First-principles data

Task: estimate the HSEsol result for Nb2W2CN2 (P1).
Answer: density of states within about 0.4 eV of the Fermi level 0.237 states/eV per atom

Task: estimate the WC result for Mg2 Pb5 S5 Se2 (Cm) (-3% uniaxial deformation along [010]).
Answer: calculated band gap 0.35 eV

Q: What does r2SCAN+rVV10 give for Fe1 Ni3 (Pmmm)?
A: The energy of formation is -0.07 eV per atom.

Q: What does PBEsol+D3(BJ) give for Zn2Cd2S2SeTe (Aem2)?
A: The volume is 23.9 Å³ per atom.

Task: estimate the PBEsol result for Eu3 Hg1 S1 Te3 (R3m) (biaxial ε_∥ = +1%, (11-20) plane).
Answer: density of states within about 0.2 eV of the Fermi level 1.894 states/eV per atom, spin polarisation near the Fermi level 92.00 %, largest spin moment on one atom 6.799 μB, energy relative to the unstrained cell 1.250 meV/atom and mean in-plane stress, positive in tension 0.667 GPa

Task: estimate the r2SCAN result for Al3 Ga1 In1 Sb5 (Cm) (biaxial ε_∥ = +0.8%, (001) plane).
Answer: lattice constant a 23.12 Å, lattice constant b 4.452 Å, lattice constant c 6.203 Å, density 4.726 g/cm³, mean distance to the nearest neighbour 2.691 Å and shortest distance from In to its first shell of neighbours 2.805 Å

Q: What does r2SCAN give for Cl6 Cs1 V1 (F-43m) (remark: doubtful)?
A: The mean electron mass is 2.78 electron masses.

Q: What does GFN1-xTB (tight binding) give for Mo3 Nb2 Se10 (Cm) (biaxial ε_∥ = -1.2%, (001) plane) (remark: doubtful: it relaxed to a cell whose proportions differ from the given one's by over 8%)?
A: The calculated band gap is 0.00 eV.

Task: estimate the rVV10 result for C5H6N2O5 (P-1) (biaxial ε_∥ = +2.4%, (001) plane).
Answer: hole mass (harmonic mean over directions) 2.163 m_e, energy relative to the unstrained cell 0.942 meV/atom and mean in-plane stress, positive in tension 0.682 GPa

Q: What does r2SCAN give for Ta3W2Mo3 (Pmmm) (+2% biaxial strain in the (001) plane)?
A: The volume is 16.9 Å³ per atom.

Task: estimate the SOGGA11-X result for Br2 Cl1 Cs3 (P-3m1).
Answer: calculated smallest direct gap 6.715 eV

Task: estimate the PBEsol result for Cl6 In2 Na1 Ti1 (R-3).
Answer: density of states within about 0.2 eV of the Fermi level 0.712 states/eV per atom, spin polarisation near the Fermi level 100 % and largest spin moment on one atom 0.864 μB

Task: estimate the PBEsol result for BaSr4La4 (I4/mmm).
Answer: energy of formation 0.19 eV per atom

Task: estimate the MGGAC result for Cl1 La1 O4 Sb2 (P4/mmm).
Answer: mean electron mass 0.31 electron masses

Task: estimate the MACE-MPA-0 (machine-learned potential) result for Se7 Si2 Y2 (C2/m).
Answer: shear modulus (Hill average) 13.60 GPa, Young's modulus (Hill average) 35.97 GPa, Poisson's ratio (Hill average) 0.323, longitudinal speed of sound in a polycrystal 3.584 km/s, transverse speed of sound in a polycrystal 1.833 km/s and elastic Debye temperature 198.2 K

Q: What does r2SCAN give for Fe5 Pt2 Rh1 (I4/mmm) (biaxial ε_∥ = -1%, (001) plane)?
A: The calculated band gap is 0.00 eV.

Q: What does mBJ give for Al4 Mg1 O8 Zn1 (Amm2)?
A: The calculated band gap is 5.83 eV.

Q: What does LDA give for F6 In1 Sb1 (C2/m) (+3% uniaxial deformation along [100], cell otherwise fixed)?
A: The calculated band gap is 2.63 eV.

Q: What does HSE06 give for Co1 Mn2 N1 (P-6m2) (in the Mn2IrN lattice)?
A: The net moment is 2.04 μB per atom.

Task: estimate the MACE-MPA-0 (machine-learned potential) result for Pt2 Ta3 (I4/mmm).
Answer: shear modulus (Hill average) 80.89 GPa, Young's modulus (Hill average) 213.5 GPa, elastic constant C11 271.5 GPa, elastic constant C12 188.2 GPa, elastic constant C13 142.5 GPa and elastic constant C33 289.6 GPa

Q: What does mBEEF give for GeSe (germanium selenide) (Pmma) (in the GeS lattice)?
A: The density of states within about 0.2 eV of the Fermi level is 0.053 states/eV per atom.

Q: What does LDA give for Cu2MnSiS3Se (Cm) (at 5 GPa)?
A: The largest spin moment on one atom is 4.044 μB.

Task: estimate the rev-vdW-DF2 result for Ge2 Ti2 W1 (P4/mbm).
Answer: volume 15.7 Å³ per atom

Task: estimate the PET-MAD-S 1.6 (machine-learned potential) result for Ag3 Hf1 K1 Te4 (P-43m).
Answer: volume 35.5 Å³ per atom

Task: estimate the rev-vdW-DF2 result for SO3 (sulfur trioxide) (P21/c) (shear strain of +2.25% between the [001] and [010] directions).
Answer: calculated smallest direct gap 5.136 eV

Q: What does PBEsol+DMFT give for Cd1 F6 Mo1 (R-3) (biaxial ε_∥ = +1.6%, (0001) plane)?
A: The largest lasting moment of a d shell in the paramagnet is 1.868 μB and the largest instantaneous moment of a d shell is 2.091 μB.

Task: estimate the r2SCAN result for ScCuPb (P-62m).
Answer: density of states within about 0.2 eV of the Fermi level 0.178 states/eV per atom

Task: estimate the r2SCAN+rVV10 result for CaIn2O4 (calcium indate) (R-3m).
Answer: energy of formation -2.21 eV per atom

Task: estimate the PBEsol result for Fe2Pt7 (Fmmm).
Answer: calculated band gap 0.00 eV

Q: What does optB88-vdW give for vacancy-ordered double perovskite cesium platinum iodide (biaxial ε_∥ = +0.75%, (111) plane)?
A: The volume is 39.8 Å³ per atom.
Experimentally, unstrained Cs2PtI6 (Fm-3m) has a volume of 38.59 Å³/atom (diffraction).

Q: What does HSE06 give for Mg1 Mn1 Mo2 O8 (P2)?
A: The volume is 11.2 Å³ per atom.

Task: estimate the r2SCAN+SOC result for ZrIrAs (P4/nmm).
Answer: volume 20.0 Å³ per atom